Computed values

Mo$_{4}$Se$_{3}$Te$_{5}$ [Pm, no. 6] / DFT-PBE / DOS within ~0.4 eV of E$_{F}$: 0.345 states/eV per atom
diamond-cubic Ge [Fd-3m], (111) surface, 13.0 Å film, hydrogen-capped / PBE+D3 / calculated E$_{g}$ (direct): 0.258 eV
SnGeTe2 [Pmn21] / rev-vdW-DF2 / theoretical density: 6.184 g/cc / mean NN distance: 2.886 Å / a-axis lattice constant: 4.316 Å / lattice parameter b: 11.96 Å / length of lattice vector c: 4.647 Å / mean separation ⟨d⟩ between tellurium and its 3 closest neighbors: 2.915 Å
scheelite-type ZrSiO$_{4}$ / PET-OMAD-S+D3(BJ) (machine-learned potential) / V/N: 10 Å³ per atom; vs expt.: volume 9.81 Å³/atom (diffraction)
GeSb$_{2}$Te$_{4}$, neutral Te-on-Sb antisite defect (site 2 of 2) in a sheet, 28-atom supercell / DFT-PBEsol (remark: doubtful) / WF: 5.1 eV
PaNa$_{3}$F$_{8}$ [I4/mmm, no. 139], neutral F vacancy defect, relative to the pure elements, supercell of 24 atoms / DFT-r2SCAN (remark: doubtful: it includes the strain energy of another functional's geometry) / formation energy E$_{f}$: 4.6 eV
Al5BN6 [P-62m] / rev-vdW-DF2 / theoretical density: 2.688 g/cc / mean NN distance: 1.694 Å / a-axis lattice constant: 5.271 Å / length of lattice vector c: 5.899 Å / mean separation ⟨d⟩ between boron and its 3 closest neighbors: 1.521 Å / mean separation ⟨d⟩ between aluminum and its 3 closest neighbors: 1.809 Å
Ag$_{3}$NaC$_{2}$O$_{6}$ [P$\bar{3}$m1, no. 164] / DFT-PBE (remark: doubtful) / harmonic mean of the directional hole effective masses: 1.672 m_0
NaO$_{2}$, (010) slab, ~8 Å thick / optB86b-vdW / DOS within ~0.2 eV of E$_{F}$: 1.136 states/eV per atom
body-centered cubic Li / DFT-r2SCAN / DOS within ~0.4 eV of E$_{F}$: 0.448 states/eV per atom
Ga5AlAs6 [R3], neutral Ga-on-Al antisite, 48-atom cell, from the pure elements / DFT (LDA) (remark: doubtful: it includes the strain energy of another functional's geometry) / formation energy E$_{f}$: 0.3 eV
TiHfO$_{4}$ [Pmc2$_{1}$, no. 26], Nb-on-Ti substitution, site fraction 1/4 / PBE0 / calculated energy gap between occupied and unoccupied states: 0.000 eV